Computed values

| Crystal | Symmetry | Case | experiment | Theory | Remark | Result |
|---|---|---|---|---|---|---|
| MgGa2SnN4 | Pc | - | - | r2SCANh | - | calculated least direct gap 2.50 eV; calculated band gap with spin-orbit coupling 2.50 eV; density 5.64 g/cm³; energy above competing phases 14 meV/atom |
| Mg3Nb6O11 | P-3m1 | - | - | r2SCAN+rVV10 | - | formation energy -2.73 eV/atom |
| LiPrP(0001) surface | P6_3/mmc | - | - | r2SCAN | on the Pr side of (0001), next to Pr | barrier to splitting gaseous CH4 in r2SCAN 0.57 eV; barrier to splitting adsorbed CH4 in r2SCAN 0.71 eV; transition-state energy for splitting CH4 in r2SCAN 0.57 eV |
| NiO2 | Pa-3 | - | - | r2SCAN | - | calculated band gap 2.03 eV |
| Al2MoO6 | P4_2/mnm | - | - | r2SCAN for the defects, against the other code's G0W0 band edges | - | p-type doping limit above G0W0's valence-band top 1.47 eV; n-type doping limit below G0W0's conduction-band bottom -0.47 eV |
| Cu8Si | I4/mmm | interstitial Zn | - | r2SCAN | with one Cu atom pushed out of its site | voltage for one added Zn atom -1.09 V; volume that one added Zn atom takes up 22.4 Å³ |
| KCdCl3(001) surface | Pnma | - | - | r2SCAN+rVV10 | - | surface energy 0.43 J/m2 |
| Hf4RhCu | Cmmm | (111) surface | - | r2SCAN+rVV10 | - | surface energy 2.43 J/m2 |
| Zr | Im-3m | no spin | Zr (P63/mmc): volume = 23.28 Å³/atom (diffraction) | r2SCAN | - | volume 23.1 Å³/atom |
| 1T-ZrTe2 | P-3m1 | - | - | HSE06 | - | calculated band gap 0.00 eV |
| Cu2CdSiSe3S | Pmn2_1 | - | - | r2SCAN | - | formation energy -0.52 eV/atom |
| Hf2AlSi | Amm2 | slab: large | - | r2SCAN | −1.88 eV on another face | adsorption energy of CO by r2SCAN -2.257 eV |